NiO (nickel monoxide), 2D slab, -2% equibiaxial in-plane strain by LDA => density of states N(E) averaged over approximately EF ± 0.2 eV 1.119 states/eV per atom, spin polarization around the Fermi energy -14.75 %, highest spin magnetic moment among all atomic sites 0.480 μ_B
TaTe₂ (tantalum ditelluride), 2D slab by WC => density of states N(E) averaged over approximately EF ± 0.2 eV 1.020 states/eV per atom
CoIn2 (I4/mmm) by RPBE => density of states N(E) averaged over approximately EF ± 0.2 eV 0.782 states/eV per atom, ⟨vF⟩ 4.273 10⁵ m/s, spin polarization around the Fermi energy -19.17 %, highest spin magnetic moment among all atomic sites 0.829 μ_B
CrN₂Ti (P3m1, trigonal), +1.5% uniaxial strain parallel to [0001] by vdW-DF-cx => density of states N(E) averaged over approximately EF ± 0.2 eV 0.663 states/eV per atom, ⟨vF⟩ 3.331 10⁵ m/s, spin polarization around the Fermi energy -17.47 %, highest spin magnetic moment among all atomic sites 2.077 μ_B
B2 AuLu (Pm3̄m, cubic) by GGA-PBE => density of states N(E) averaged over approximately EF ± 0.2 eV 0.492 states/eV per atom, ⟨vF⟩ 7.160 10⁵ m/s
In2NSb (Cm), -2.4% uniaxial strain along [100] by r²SCAN (remark: doubtful: the average over energy may be far from the value at the Fermi level itself, and can even change the other way) => density of states N(E) averaged over approximately EF ± 0.2 eV 0.149 states/eV per atom
CuIrSc₄Zn₂ (R3̄m, rhombohedral), lattice parameters set to Lu₄IrCuZn₂ values by GGA-PBEsol => density of states N(E) averaged over approximately EF ± 0.2 eV 0.594 states/eV per atom
Co₂MoTi₃ (Fmm2, orthorhombic) by GGA-PBE => density of states N(E) averaged over approximately EF ± 0.2 eV 1.298 states/eV per atom
CoSiTi (P6̄2m, hexagonal), -1.5% (0001) biaxial strain by GGA-PBE => density of states N(E) averaged over approximately EF ± 0.2 eV 0.648 states/eV per atom
VSe₂ (vanadium diselenide), 2D slab by LDA => density of states N(E) averaged over approximately EF ± 0.2 eV 0.746 states/eV per atom, spin polarization around the Fermi energy -9.89 %, highest spin magnetic moment among all atomic sites 0.225 μ_B
CoCuFe (P3m1, trigonal) by WC => density of states N(E) averaged over approximately EF ± 0.2 eV 1.060 states/eV per atom, ⟨vF⟩ 2.711 10⁵ m/s, spin polarization around the Fermi energy -29.89 %, highest spin magnetic moment among all atomic sites 1.986 μ_B
NiBN2 (P-6m2) by r²SCAN+rVV10 => density of states N(E) averaged over approximately EF ± 0.2 eV 0.416 states/eV per atom
Ag2NiSn (Pm), +2.25% biaxial strain in the (001) plane, other dimensions held by r²SCAN => density of states N(E) averaged over approximately EF ± 0.2 eV 0.428 states/eV per atom, strain energy 11.03 meV atom⁻¹, average in-plane stress (tensile positive) 4.318 GPa
LaFeNi4 (P-6m2), -1.2% biaxial strain in the (11-20) plane by LDA => density of states N(E) averaged over approximately EF ± 0.2 eV 0.977 states/eV per atom, spin polarization around the Fermi energy -57.87 %, highest spin magnetic moment among all atomic sites 2.657 μ_B; vs experiment: unstrained LaFeNi4 (alloy, P6/mmm): ordered moment = 2.11 μB (for Fe, 20 K, neutron powder diffraction)
AlCoCuIn (P4mm, tetragonal) by LDA => density of states N(E) averaged over approximately EF ± 0.2 eV 0.511 states/eV per atom, ⟨vF⟩ 4.341 10⁵ m/s, spin polarization around the Fermi energy -5.14 %, highest spin magnetic moment among all atomic sites 0.348 μ_B
AuZn (Pm3̄m, cubic), lattice parameters set to CuZn values by GGA-PBE => density of states N(E) averaged over approximately EF ± 0.2 eV 0.208 states/eV per atom, ⟨vF⟩ 15.74 10⁵ m/s, VRH shear modulus G 63.20 GPa, aggregate Young's modulus Y (VRH) 178.6 GPa, stiffness matrix element C11 366.2 GPa, stiffness matrix element C12 330.4 GPa
AgAlCu₂ (R3̄m, rhombohedral), under an applied pressure of 4.5 GPa by LDA => density of states N(E) averaged over approximately EF ± 0.2 eV 0.249 states/eV per atom
Re₂TaTi (P2/m, monoclinic), -1.5% (001) biaxial strain by LDA => density of states N(E) averaged over approximately EF ± 0.2 eV 0.504 states/eV per atom
Fe₃Ga₂Mn₃ (C2/m, monoclinic), +0.8% (010) biaxial strain by optB86b-vdW => density of states N(E) averaged over approximately EF ± 0.2 eV 0.931 states/eV per atom, spin polarization around the Fermi energy 1.74 %, highest spin magnetic moment among all atomic sites 1.903 μ_B
AuI₆InRb₂ (Fm3̄m, cubic) by WC => density of states N(E) averaged over approximately EF ± 0.2 eV 0.224 states/eV per atom
Cr₂Tl (I4/mmm, tetragonal), +1.5% uniaxial strain parallel to [001] by r²SCAN => density of states N(E) averaged over approximately EF ± 0.2 eV 0.779 states/eV per atom, ⟨vF⟩ 3.540 10⁵ m/s
Al₂CoTi (I4/mmm, tetragonal) by LDA => density of states N(E) averaged over approximately EF ± 0.2 eV 0.946 states/eV per atom, ⟨vF⟩ 1.756 10⁵ m/s, spin polarization around the Fermi energy 57.73 %, highest spin magnetic moment among all atomic sites 0.724 μ_B
fluorite-type cobalt disilicide (Fm3̄m, cubic) by GGA-PBE => density of states N(E) averaged over approximately EF ± 0.2 eV 0.349 states/eV per atom, ⟨vF⟩ 7.429 10⁵ m/s
ordered Sn₀.₅Ge₀.₅ (F4̄3m, cubic), +2.25% shear deformation between [110] and [001] by optB88-vdW => density of states N(E) averaged over approximately EF ± 0.2 eV 0.070 states/eV per atom, strain energy 1.395 meV atom⁻¹, tangential stress 0.682 GPa